DFT results

In experiments on Fe0.5Pd0.5 (alloy, Fm-3m), the saturation moment per atom is 1.586 μB.
Task: estimate the PBEsol result for FePd (space group Pm-3m) (remark: not the ground state).
Answer: net magnetic moment μ 1.69 Bohr magnetons per atom

Q: What does PBE+D3 give for the barium mercury zinc oxide Ba2HgZnO4 (space group #123) (-2% (001) biaxial strain)?
A: The atomic volume is 18.3 A^3/atom.